{"compound": "ZrSi", "space_group": "Fm-3m, No. 225", "method": "SevenNet-l3i5 (machine-learned potential)", "volume [Å³/atom]": 19.9, "experimental value": "ZrSi (Cmcm): volume = 17.49 Å³/atom (diffraction)"}
{"compound": "SnC3O8", "space_group": "C2/m, No. 12", "method": "DFT-PBEsol", "volume [Å³/atom]": 9.4}